Calculations on Sr2CaS3 in P-3m1 with r2SCAN meta-GGA yield a calculated band-gap energy of 2.8 eV.

With PBEsol+SOC, we obtain for Al₂In₂AsP₃ in P3m1, trigonal a cell volume per atom of 23 A^3/atom.

With GAM, we obtain for YPd2Ge2 in I4/mmm (+1% uniaxial strain along [100]) a lowest Γ-point phonon frequency excluding acoustic modes (imaginary reported as negative) of 100.3 cm^-1.

With HSE06 hybrid DFT, we obtain for MgMnCo2 in P4/mmm (-2.25% biaxial strain in the (001) plane, other dimensions held) (remark: doubtful: it relaxed to a cell whose proportions differ from the given one's by over 8%) an electronic density of states near the Fermi level (within about 0.2 eV) of 0.386 states/eV per atom, a near-EF spin polarization of -26.57 %, a largest local magnetic moment (spin contribution) of 4.049 Bohr magnetons, an E(ε) − E(0) of 8.196 meV atom⁻¹ and a mean biaxial stress (tension positive) of -4.011 GPa.

With DFT-LDA, we obtain for Ga₂PtRhTi₂ in P6̄m2, hexagonal (ε_biax = +2.4% in the (0001) plane) an electronic density of states near the Fermi level (within about 0.2 eV) of 0.507 states/eV per atom.

With DD-PBE0, we obtain for cubic BAs in F4̄3m, cubic a calculated band-gap energy of 1.7 eV. Experiment gives BAs (F-43m) a band gap of 1.81 eV (cubic).

Calculations on In₂Ni₃Ge in P6/mmm, hexagonal (ε_biax = -0.8% in the (112̄0) plane) with DFT (PBEsol) (remark: without LO-TO splitting) yield a highest-frequency Γ mode without LO–TO splitting of 311 cm^-1.

With r2SCAN+D3(BJ), we obtain for SiBr3 in R-3 (at 4 GPa) a calculated minimum direct band gap of 4.457 eV.

With r2SCAN+SOC, we obtain for PtIrTiMg in I4̄m2, tetragonal a cell volume per atom of 15 A^3/atom.

Calculations on VScO₂Cl₂ in Pmm2, orthorhombic with HSE12 yield a largest local magnetic moment (spin contribution) of 1.679 Bohr magnetons.

With mBEEF, we obtain for CsLiS in R-3m (remark: doubtful) a hole effective mass mh* harmonically averaged over directions of 2.716 m_0.

With r2SCAN+D3(BJ), we obtain for AlLiTe₂O₈ in C2/m, monoclinic an electron band mass of 0.45 m_0.

With r2SCAN+rVV10, we obtain for Ba2IrH5 in I4mm an electron band mass of 1.53 m_0.

Calculations on Sc₂Mg₂N₂SO in I4/mmm, tetragonal with DFT (PBEsol) yield an electron band mass of 0.25 m_0.

Calculations on Zn₂Be₄S₃Se₃ in P3m1, trigonal with PET-OMAD-S (machine-learned potential) (remark: without LO-TO splitting) yield a highest-frequency Γ mode without LO–TO splitting of 605 cm^-1.

Calculations on R-Nb2O5 in C2/m (+2% uniaxial strain along [010], other dimensions held) with HSE06 hybrid DFT yield a calculated minimum direct band gap of 4.383 eV. As measured, unstrained Nb2O5 (orthorhombic T-phase, Pbam) has a band gap of 3.42 eV (powder, UV-vis spectroscopy).

Calculations on Co2Ir2Sb4TeSe3 in P1 with r2SCAN meta-GGA yield a cell volume per atom of 20 A^3/atom.

Calculations on MoCuO₄-III with HSE12 (remark: not the ground state) yield a cell volume per atom of 11 A^3/atom. In the lab, it shows a volume of 11.13 Å³/atom (diffraction).

With r2SCAN+SOC, we obtain for Li2MgGeSe3S in P1 an excess enthalpy over a mechanical mixture of I4̄ Li₂MgGeS₄ and I4̄ Li₂MgGeSe₄ of 2.636 meV atom⁻¹.

With DFT (PBEsol), we obtain for HgSe in R3m, rhombohedral a cell volume per atom of 29 A^3/atom. In experiments on HgSe (F-43m), the volume is 28.15 Å³/atom (diffraction).

Calculations on ScCsS₂O₈ in P3̄m1, trigonal with DFT-LDA yield an electron band mass of 1.08 m_0.

With DFT (PBEsol), we obtain for Ca₂KRbP₂ in P4mm, tetragonal a K0 of 26 GPa.

With r2SCAN+D3(BJ), we obtain for Mo₂SeTe₃ in Pm, monoclinic (+3% axial strain along [100] at fixed cross-section) a lowest Γ-point phonon frequency excluding acoustic modes (imaginary reported as negative) of 96.21 cm^-1.

Calculations on AlB2-type VB2 in P6/mmm (+3% uniaxial strain along [0001], other dimensions held) with DFT-LDA (remark: without LO-TO splitting) yield a highest-frequency Γ mode without LO–TO splitting of 958 cm^-1.